Calculations on strontium ruthenium cadmium hydride (SrRuCdH$_6$) (No. 160) with PET-OMat-S+D3(BJ) (machine-learned potential) yield a volume of 10.6 Å³ per atom. With r²SCAN, we obtain for chalcostibite CuSbS2 (Pnma) (-1% biaxial strain in the (001) plane) a volume of 20.8 Å³ per atom. In the lab, unstrained CuSbS2 (Pnma) shows a volume of 20.70 Å³/atom (diffraction).